Computed values

crystal; space group; case; theory; remark; result; measured
GeBi2Se2Te2; R-3m; at 6 gigapascals; r2SCAN meta-GGA; -; "unit-cell parameter a 3.957 Å; c 39.80 Å; ρ_calc 8.343 g cm⁻³; mean nearest-neighbor separation 2.851 Å; min. Bi–1NN distance 2.887 Å; maximum first-shell Bi–neighbour separation r_max 2.887 Å"; -
FeNiHf2O6; R3; -; SCAN+rVV10; -; net magnetic moment μ 0.6 μ_B/atom; -
hafnium tantalum selenide HfTaSe4; P-3m1; -; optB88-vdW; -; density of states within about 0.4 eV of the Fermi energy 0.374 states/eV per atom; -
Mn-Fe-Sn compound Mn2Fe3Sn3; Pmmm; -; MACE-MPA-0 (machine-learned potential); -; lowest zone-center optical phonon frequency (negative if imaginary) 45.55 cm^-1; -
carbon ditelluride; P42/mnm; at 8 gigapascals; MACE-MPA-0+D3(BJ) (machine-learned potential); -; average volume per atom 20 Å³/atom; -
rubidium indium gallium iodide RbIn2GaI4; P2/m; -; r2SCAN meta-GGA; -; Debye temperature derived from elastic moduli 112.5 K; -
TiSi3O8; P2/m; +1.5% biaxial strain in the (001) plane, other dimensions held; revTPSS; -; electron effective mass 1.07 m0; -
La3Cu2Zn4; C2/m; +3.6% shear strain between [100] and [010]; HSE06 hybrid DFT; -; theoretical band gap Eg 0.0 eV; -
ordered Y2Se0.5Te2.5; C2/m; biaxially strained by +2.4% in the (010) plane; MACE-MPA-0 (machine-learned potential); -; "E(ε) − E(0) 7.486 meV per atom; average of the two in-plane principal stresses (tension taken as positive) 1.385 GPa"; -
Mo2TiSiC4; P3m1; -; r2SCAN meta-GGA; -; bulk modulus B0 211 GPa; -
C8H4As2; P21/c; at 2 GPa; rVV10; -; electron effective mass 0.73 m0; -
chromium nickel germanide Cr2NiGe; P4/mmm; -; DFT (PBEsol); -; "ρ_calc 8.484 g cm⁻³; mean nearest-neighbor separation 2.410 Å; unit-cell parameter a 3.409 Å; c 3.963 Å; average of the 12 shortest interatomic distances from the Cr site 2.546 Å"; -
Pd-Co-Pt-Ni compound PdCo2Pt5Ni2; P2/m; +2% strain applied along the [100] axis; DFT-LDA; -; "density of states within about 0.2 eV of the Fermi energy 1.320 states/eV per atom; degree of spin polarisation around EF -45.00 %; largest local spin magnetic moment μ_spin 1.846 Bohr magnetons"; -
TiNb5C3N3; P3m1; -; PET-OMat-S (machine-learned potential); -; "G_Hill 134.9 GPa; modulus of elasticity (Hill average) 347.2 GPa; single-crystal elastic constant C11 470.4 GPa; single-crystal elastic constant C12 161.7 GPa; single-crystal elastic constant C13 136.3 GPa; single-crystal elastic constant C33 646.3 GPa"; -
C4H12F4O2S2Sn2; P-1; -; r²SCAN+D3(BJ); doubtful: two programs disagree under rVV10; lattice parameter b 7.728 Å; a = 5.672, b = 7.76, c = 7.88 Å (single crystal, 100 K, single-crystal X-ray diffraction, on the paper's own axes)
Pt-Al-Ni compound PtAlNi; P3m1; -; SevenNet-0 (machine-learned potential); -; "single-crystal elastic constant C44 29.52 GPa; isotropic Poisson ratio (VRH) 0.415; vL (polycrystal) 4.505 km/s; transverse wave speed cT in a polycrystalline solid 1.716 km/s; Debye temperature derived from elastic moduli 240.2 K"; -